According to MACE-MPA-0 (machine-learned potential), In1 O6 Sn2 Ta1 (space group #123) has a V/N of 14.1 A^3/atom.

According to GFN1-xTB (tight binding), MoSSe (space group P-6m2) (remark: doubtful: it relaxed to a cell whose proportions differ from the given one's by over 8%) has a V/N of 19.0 A^3/atom.

At the DFT-PBEsol level, Ge1 Ti1 Zr1 (space group #63) (+1.2% biaxial strain in the (001) plane) shows a V/N of 18.1 A^3/atom.

According to MACE-MPA-0 (machine-learned potential), O6 Si1 Te2 (space group #14) has a V/N of 14.8 A^3/atom.

According to PET-OMAD-S (machine-learned potential), Ba3 O9 Sn1 Zr2 (space group #65) (at 10 GPa) has a V/N of 13.6 A^3/atom.

According to DFT (LDA), C4 Nb3 Ta1 (space group #187) has a V/N of 12.8 A^3/atom.

According to PET-OMAD-S (machine-learned potential), B1 In3 N4 (space group #6) has a V/N of 12.8 A^3/atom.

Experimentally, MnFe2O4 (Fd-3m) has a volume of 10.96 Å³/atom (diffraction). According to DFT-PBEsol, spinel MnFe2O4 has a V/N of 10.4 A^3/atom.

When NaOH (P21/m) is measured, the volume is 10.98 Å³/atom (diffraction). At the DFT-PBE level, α-NaOH (space group Cmcm) shows a V/N of 11.2 A^3/atom.

According to DFT-PBE, Si1 Ta1 (space group #119) has a V/N of 16.9 A^3/atom.

Experimentally, unstrained TiN (Fm-3m) has a volume of 9.49 Å³/atom (diffraction). According to PET-OMat-S (machine-learned potential), rock-salt TiN (space group #225) (+3% uniaxial strain along [001]) has a V/N of 9.8 A^3/atom.

According to MACE-MPA-0 (machine-learned potential), O6 Pt1 Sr2 Te1 (space group #87) has a V/N of 14.0 A^3/atom.

According to DFT-r2SCAN, CaZrPd4P4 (space group C2/m) has a V/N of 16.1 A^3/atom.

At the DFT-PBEsol level, Li1 Pd1 Pt6 (space group #123) (-2% uniaxial strain along [001]) shows a V/N of 14.3 A^3/atom.

At the MACE-MPA-0 (machine-learned potential) level, Cu7 Zn1 (space group #10) shows a V/N of 12.3 A^3/atom.

At the DFT-PBEsol level, Al1 B1 N1 Sb1 (space group #156) shows a V/N of 14.5 A^3/atom.

At the r2SCAN+rVV10 level, Pt1 S4 W1 (space group #10) (at 1 GPa) shows a V/N of 18.7 A^3/atom.

As measured, SnSe (Fm-3m) has a volume of 27.27 Å³/atom (diffraction). According to rev-vdW-DF2, alpha-SnSe has a V/N of 27.3 A^3/atom.

In experiments on TiO2 (I41/amd), the volume is 11.35 Å³/atom (298 K, diffraction). According to PET-OMat-S+D3(BJ) (machine-learned potential), anatase TiO2 (space group I41/amd) has a V/N of 11.5 A^3/atom.

According to Tersoff (force field), Ge3 Si1 (space group #115) has a V/N of 21.9 A^3/atom.

According to MACE-MPA-0 (machine-learned potential), Au1 Sb1 Sn8 (space group #21) has a V/N of 27.9 A^3/atom.

According to PET-MAD-S 1.6 (machine-learned potential), C2 Si1 Zr1 (space group #156) (+2% uniaxial strain along [1-100]) has a V/N of 13.5 A^3/atom.

According to PET-MAD-S 1.6 (machine-learned potential), Sn3GeSi2N8 (space group Pm) has a V/N of 13.5 A^3/atom.

At the DFT-PBEsol level, Hf2 Nb1 O8 V1 (space group #35) shows a V/N of 11.6 A^3/atom.

At the PBEsol+SOC level, K1 La1 O6 Sn2 (space group #123) (-1% biaxial strain in the (110) plane) shows a V/N of 13.2 A^3/atom.

According to DFT-PBE, As3 Ga1 In2 (space group #8) (Imm2 order) has a V/N of 27.6 A^3/atom.

According to DFT-PBEsol, As1 Ru1 Zr1 (space group #189) has a V/N of 16.1 A^3/atom.

At the PET-MAD-S 1.6 (machine-learned potential) level, CuAu-type InGaAs2 shows a V/N of 25.6 A^3/atom.

At the PET-OMat-S (machine-learned potential) level, Br1 Ca1 Cs1 I2 (space group #47) (+2% biaxial strain in the (001) plane) shows a V/N of 45.4 A^3/atom.

At the GFN1-xTB (tight binding) level, C2 Si9 Sn1 (space group #143) (+2% biaxial strain in the (0001) plane) shows a V/N of 18.7 A^3/atom.

At the PET-OMAD-S (machine-learned potential) level, O20 Ru1 Ti1 V4 W2 (space group #6) (+2.4% uniaxial strain along [001]) shows a V/N of 15.6 A^3/atom.

According to LDA+U, Ge1 O8 Sn2 Ti1 (space group #35) has a V/N of 11.0 A^3/atom.